We ran PBEsol on Ac4Sb3Br [Pm-3m] and found that its electron-phonon resistivity at 300 K is 40.3 uOhm cm. When ScTi2N3 [I4/mmm] is calculated with r2SCAN, the electron-phonon resistivity at 300 K is 29.2 uOhm cm. When LuIn3 [Pm-3m] is calculated with r2SCAN, the electron-phonon resistivity at 300 K is 12.1 uOhm cm. Measurements on it find a resistivity of 13.6 μΩ cm (AuCu3 type, single crystal, 300 K, four-probe dc). When ZrSiPo [P4/nmm] is calculated with PBEsol, the electron-phonon resistivity at 300 K is 24.2 uOhm cm. We ran r2SCAN on K2Cd2GeAs [P4mm] and found that its electron-phonon resistivity at 300 K is 27.6 uOhm cm. When Ni3CdBiS2 [R-3m] is calculated with PBEsol, the electron-phonon resistivity at 300 K is 25.0 uOhm cm. When LiSi [P4/mmm] is calculated with PBEsol, the electron-phonon resistivity at 300 K is 6.1 uOhm cm. We ran r2SCAN on ZrNbTc [I4mm] and found that its electron-phonon resistivity at 300 K is 11.6 uOhm cm. When K2AuH2 [I4/mmm] is calculated with r2SCAN, the electron-phonon resistivity at 300 K is 55.3 uOhm cm. When LaIrC [P42/mmc] is calculated with PBEsol, the electron-phonon resistivity at 300 K is 12.9 uOhm cm. When YbNiAl4 [Cmcm] is calculated with PBEsol, the electron-phonon resistivity at 300 K is 10.9 uOhm cm. We ran PBEsol on BaCd2GeSi [I4mm] and found that its electron-phonon resistivity at 300 K is 34.6 uOhm cm. When La2Ni2I [P21/m] is calculated with PBEsol, the electron-phonon resistivity at 300 K is 118.6 uOhm cm. We ran PBEsol on RhZn2 [Cmcm] and found that its electron-phonon resistivity at 300 K is 7.0 uOhm cm. When WP [P-6m2] is calculated with PBEsol, the electron-phonon resistivity at 300 K is 9.7 uOhm cm. Experimentally, WP (orthorhombic MnP-type (B31), Pnma) has a resistivity of 40 μΩ cm (single crystal, 295 K, four-probe resistivity). When Li2PdAu [Fm-3m] is calculated with r2SCAN, the electron-phonon resistivity at 300 K is 4.2 uOhm cm.